When monoclinic NbWSe4 (No. 8) is calculated with PBE+D3(BJ), the unit-cell edge length a is 12.59 Å, the unit-cell parameter b is 3.358 Å, the unit cell dimension c is 5.815 Å, the crystal density is 8.108 g/cm³, the mean distance to the closest neighbouring atom is 2.546 Å and the lattice parameter β (conventional cell) is 98.95 degrees. We ran PBE on rhombohedral Al5P3As2 (No. 160) and found that its unit-cell edge length a is 3.956 Å, its unit cell dimension c is 48.46 Å, its crystal density is 2.865 g/cm³, its mean distance to the closest neighbouring atom is 2.406 Å and its minimum distance between any two atoms is 2.386 Å. We ran PBEsol on Ga_Sn in trigonal SnSiGe2 (No. 156) (sublattice concentration 1/9) and found that its unit-cell edge length a is 4.091 Å, its unit cell dimension c is 6.789 Å, its mean dopant-site bond length (CN = 4) is 2.430 Å and its atomic volume change ΔΩ/Ω0 is -1.311 %. We ran PBE on TaNbC (P3m1) and found that its unit-cell edge length a is 3.130 Å and its unit cell dimension c is 4.975 Å. We ran PBEsol on Mg_Ti (site 3 of 3) in tetragonal Ti6GaAlC2 (No. 123) (dopant: Mg, 4.17%) and found that its unit-cell edge length a is 4.136 Å, its unit cell dimension c is 8.279 Å, its mean dopant-site bond length (CN = 2) is 2.070 Å and its atomic volume change ΔΩ/Ω0 is 0.373 %. We ran PBEsol on a thin (100)-oriented layer of RuO2 (slab thickness of about 11 Å) and found that its unit-cell edge length a is 3.094 Å, its unit-cell parameter b is 4.466 Å, its mean distance to the closest neighbouring atom is 1.917 Å and its thickness d from the bottommost to the topmost atom is 10.88 Å. We ran PBEsol on Bi_W in monoclinic Ta2WMo (No. 12) (dopant: Bi, 20%) and found that its unit-cell edge length a is 5.615 Å, its unit-cell parameter b is 9.049 Å, its unit cell dimension c is 2.826 Å, its mean dopant-site bond length (CN = 8) is 2.878 Å and its atomic volume change ΔΩ/Ω0 is 2.506 %. When Pt2Ni2GeSi3 (Pm) is calculated with PBEsol, the unit-cell edge length a is 5.383 Å, the unit-cell parameter b is 3.474 Å and the unit cell dimension c is 5.849 Å. We ran PBEsol on Ag3PS4 (Pmn21) and found that its unit-cell edge length a is 7.537 Å, its unit-cell parameter b is 6.781 Å, its unit cell dimension c is 6.450 Å, its crystal density is 4.865 g/cm³, its mean distance to the closest neighbouring atom is 2.220 Å and its mean interatomic distance between phosphorus and its 4 nearest neighbouring atoms is 2.069 Å. When it is measured, a = 7.638, b = 6.853, c = 6.498 Å (single crystal, 296 K, single-crystal XRD, on the paper's own axes). We ran r2SCAN on Fe_Co in half-Heusler HfCoBi (sublattice concentration 1/8) and found that its unit-cell edge length a is 6.156 Å, its mean dopant-site bond length (CN = 8) is 2.680 Å and its atomic volume change ΔΩ/Ω0 is 0.647 %. We ran PBEsol on P_Ge (site 2 of 2) in orthorhombic Ge3Si5 (No. 25) ((001)-oriented, in-plane biaxial strain of +1.5%, 1 of 12 sites doped) and found that its unit-cell edge length a is 3.969 Å, its unit-cell parameter b is 7.935 Å, its unit cell dimension c is 5.399 Å, its mean dopant-site bond length (CN = 4) is 2.356 Å and its atomic volume change ΔΩ/Ω0 is -1.098 %. When orthorhombic PbSnO3 (No. 63) is calculated with r2SCAN, the unit-cell edge length a is 3.206 Å, the unit-cell parameter b is 11.12 Å, the unit cell dimension c is 7.907 Å, the crystal density is 8.807 g/cm³, the mean distance to the closest neighbouring atom is 2.160 Å and the minimum distance between any two atoms is 2.095 Å. In experiments on PbSnO3 (phase not stated), the density is 8.1 g/cm³. When β-HgS (F-43m) is calculated with PBEsol, the unit-cell edge length a is 5.884 Å. Measurements on it find a = 5.85 Å (cF8). When Ti_Nb in orthorhombic AlNbO4 (No. 65) (doped at 1 in 4, biaxially strained by +2% in the (001) plane (tetragonal {001})) is calculated with PBE, the unit-cell edge length a is 6.561 Å, the unit-cell parameter b is 6.717 Å, the unit cell dimension c is 2.942 Å, the mean dopant-site bond length (CN = 6) is 1.988 Å and the atomic volume change ΔΩ/Ω0 is -0.833 %. We ran PBE on Se_S in rhombohedral ScS (No. 166) ((111)-oriented, in-plane biaxial strain of +3%, 1 of 16 sites doped) and found that its unit-cell edge length a is 3.803 Å, its unit cell dimension c is 8.830 Å, its mean dopant-site bond length (CN = 6) is 2.759 Å and its atomic volume change ΔΩ/Ω0 is 0.682 %. When monoclinic LiCoF4 (No. 14) is calculated with r2SCAN (remark: not the ground state), the unit-cell edge length a is 5.409 Å, the unit-cell parameter b is 4.685 Å, the unit cell dimension c is 5.536 Å, the crystal density is 3.687 g/cm³, the mean distance to the closest neighbouring atom is 1.897 Å and the lattice parameter β (conventional cell) is 114.4 degrees. When it is measured, a = 5.435, b = 4.653, c = 5.539 Å (170 K, neutron powder diffraction, on the paper's own axes). We ran PBEsol on wurtzite ZnSe (P63mc) (under +2% of biaxial strain in the (0001) plane) and found that its unit-cell edge length a is 4.059 Å and its unit cell dimension c is 6.459 Å. Experimentally, unstrained ZnSe (P63mc) has a = 4.003, c = 6.54 Å (single crystal). We ran r2SCAN+D3(BJ) on In substituting for Nb (site 1 of 2) in monoclinic NbTe2 (C2/m) (1 in 9) and found that its unit-cell edge length a is 14.79 Å, its unit-cell parameter b is 3.754 Å, its unit cell dimension c is 9.341 Å, its mean dopant-site bond length (CN = 6) is 2.942 Å and its atomic volume change ΔΩ/Ω0 is 3.833 %. We ran PBE+D3(BJ) on monoclinic ZrTiSnSe6 (No. 8) and found that its unit-cell edge length a is 19.50 Å, its unit-cell parameter b is 3.697 Å, its unit cell dimension c is 5.935 Å, its crystal density is 5.679 g/cm³, its mean distance to the closest neighbouring atom is 2.612 Å and its lattice parameter β (conventional cell) is 90.68 degrees. When O_N (next to 1 In and 3 Y) in trigonal Y3Al2InN6 (No. 157) (dopant: O, 5.56%) is calculated with PBEsol, the unit-cell edge length a is 6.184 Å, the unit cell dimension c is 5.362 Å, the mean dopant-site bond length (CN = 4) is 2.193 Å and the atomic volume change ΔΩ/Ω0 is 0.096 %. When Sb_Si in tetragonal Fe2Si (No. 139) (sublattice concentration 1/9) is calculated with PBEsol, the unit-cell edge length a is 2.868 Å, the unit cell dimension c is 8.053 Å, the mean dopant-site bond length (CN = 8) is 2.511 Å and the atomic volume change ΔΩ/Ω0 is 6.350 %. We ran PBE on cubic ReO3 (No. 221) and found that its unit-cell edge length a is 3.795 Å. Measurements on ReO3 (Pm-3m) find a = 3.734 Å (simple cubic). When MgCdTe2 (P3m1) is calculated with r2SCAN, the unit-cell edge length a is 4.606 Å, the unit cell dimension c is 7.523 Å, the crystal density is 4.709 g/cm³, the mean distance to the closest neighbouring atom is 2.812 Å and the mean interatomic distance between cadmium and its 4 nearest neighbouring atoms is 2.838 Å. We ran PBE+D3(BJ) on PdTaNbS6 (Cm) and found that its unit-cell edge length a is 11.56 Å, its unit-cell parameter b is 3.240 Å, its unit cell dimension c is 9.821 Å, its crystal density is 5.694 g/cm³, its mean distance to the closest neighbouring atom is 2.402 Å and its lattice parameter β (conventional cell) is 114.7 degrees. We ran PBEsol on P_Se (next to 2 Mo and 1 W) in a sheet of WMoSe4 (sublattice concentration 1/24) and found that its unit-cell edge length a is 3.263 Å, its unit-cell parameter b is 5.653 Å, its thickness d from the bottommost to the topmost atom is 3.412 Å, its mean dopant-site bond length (CN = 3) is 2.439 Å and its per-atom area change ΔA/A0 is -0.398 %. When Ge substituting for Al in MgInAlO4 (R3m) (1 in 4) is calculated with PBEsol, the unit-cell edge length a is 3.318 Å, the unit cell dimension c is 25.26 Å, the mean dopant-site bond length (CN = 5) is 1.914 Å and the atomic volume change ΔΩ/Ω0 is 2.440 %. We ran PBE on monoclinic Pb2SnS3 (No. 11) and found that its unit-cell edge length a is 7.310 Å, its unit-cell parameter b is 4.208 Å, its unit cell dimension c is 10.32 Å, its crystal density is 6.583 g/cm³, its mean distance to the closest neighbouring atom is 2.890 Å and its lattice parameter β (conventional cell) is 90.18 degrees. We ran PBEsol on Nb_Ti (11-fold site) in monoclinic HfTi3O8 (No. 8) (dopant: Nb, 11.1%) and found that its unit-cell edge length a is 12.41 Å, its unit-cell parameter b is 3.827 Å, its unit cell dimension c is 6.668 Å, its mean dopant–nearest-neighbour distance is 1.806 Å and its atomic volume change ΔΩ/Ω0 is 1.235 %. When In3Al2PAs4 (Cm) is calculated with PBEsol, the unit-cell edge length a is 7.204 Å, the unit-cell parameter b is 4.160 Å and the unit cell dimension c is 17.16 Å. We ran PBEsol on Si substituting for Al in GaAlO3 (R3c) (1 in 8) and found that its unit-cell edge length a is 4.906 Å, its unit cell dimension c is 13.21 Å, its mean dopant-site bond length (CN = 6) is 1.831 Å and its atomic volume change ΔΩ/Ω0 is 0.729 %. We ran r2SCAN on tetragonal NaHgAs (No. 129) and found that its unit-cell edge length a is 4.466 Å, its unit cell dimension c is 7.205 Å, its crystal density is 6.898 g/cm³, its mean distance to the closest neighbouring atom is 2.888 Å and its mean interatomic distance between mercury and its 4 nearest neighbouring atoms is 2.831 Å. We ran PBEsol on orthorhombic Ca2GaSb (No. 38) and found that its unit-cell edge length a is 4.190 Å, its unit-cell parameter b is 4.576 Å, its unit cell dimension c is 11.28 Å, its crystal density is 4.172 g/cm³, its mean distance to the closest neighbouring atom is 2.956 Å and its minimum distance between any two atoms is 2.809 Å.